Calculated properties

| Crystal | Symmetry | Case | Functional | Volume [Å³ per atom] | observed |
|---|---|---|---|---|---|
| PbO2 | #141 | (100) plane strained biaxially by -1.5% | PBEsol | 16 | unstrained PbO2 (P42/mnm): volume = 13.88 Å³/atom (diffraction) |
| SnCuBa | #187 | - | PBEsol | 29 | - |
| TaBiSe4 | #88 | - | AM05 | 27 | - |
| Cu5Ta | #123 | - | rMS-RPBEl | 13 | - |
| Na2K2OSe | #99 | (100) plane strained biaxially by -0.8% | mBEEF | 22 | - |
| Cd2KCsOSe2 | #8 | - | r2SCAN+D3(BJ) | 27 | - |
| L12 Pt3Cu | Pm-3m | - | MEAM (force field) | 14 | - |
| AlN | Fm-3m | +1% biaxial strain in the (001) plane | MEAM (force field) | 9 | unstrained AlN (P63mc): volume = 10.43 Å³/atom (diffraction) |
| Ba3Lu4O9 | R3 | - | MACE-MPA-0 (machine-learned potential) | 16 | volume = 16.24 Å³/atom (diffraction) |
| Y3As2Bi | #164 | - | rev-vdW-DF2 | 27 | - |
| NaLi3Be2S4 | Cm | - | PET-MAD-S 1.6 (machine-learned potential) | 16 | - |
| SiSe2 | P63mc | - | optB88-vdW | 22 | SiSe2 (Ibam): volume = 28.25 Å³/atom (diffraction) |
| HgPbTe2 | #31 | at 1 GPa | HSE06 | 33 | - |
| ZnCP2 | #166 | - | r²SCAN | 18 | - |
| Mo2Pd5Ir | Amm2 | - | PET-OMAD-S (machine-learned potential) | 15 | - |
| TiNbCo4Al2 | Pmm2 | - | SevenNet-l3i5 (machine-learned potential) | 13 | - |
| MoSiGe | #153 | - | BEEF-vdW | 14 | - |
| NaLiZnO2 | P3m1 | - | r²SCAN | 11 | - |
| ordered Cd0.75Zn0.25Te | #25 | - | PBEsol | 32 | - |
| CsRb3Pd2Te4 | C2 | - | r²SCAN | 37 | - |
| BeZn2PbTe4 | P-42m | - | LDA | 29 | - |
| Zr2Hf2As | #164 | - | HSE06 | 22 | - |
| GaYLi2Te4 | #82 | - | r²SCAN | 34 | - |
| CaRbSb | #129 | - | PBEsol+D3 | 39 | - |
| Ba2Ca2SiGeSe8 | Pm | - | r²SCAN | 29 | - |
| ordered ZnSe0.4Te0.6 | #119 | - | PET-OMAD-S (machine-learned potential) | 26 | - |
| HfAuGa | F-43m | +1% biaxial strain in the (001) plane | PBEsol | 20 | - |
| In2AuAsTe2 | #119 | - | LDA+SOC | 30 | - |
| CdSe | #225 | (001) plane strained biaxially by +2% | PBEsol | 23 | unstrained CdSe (P63mc): volume = 28.05 Å³/atom (diffraction) |
| L12 CoNi3 | #221 | - | PBEsol | 10 | - |
| Sc3Pd2Cu | P4/mmm | - | PBEsol | 17 | - |
| AgZrIn | #194 | - | LAK | 22 | - |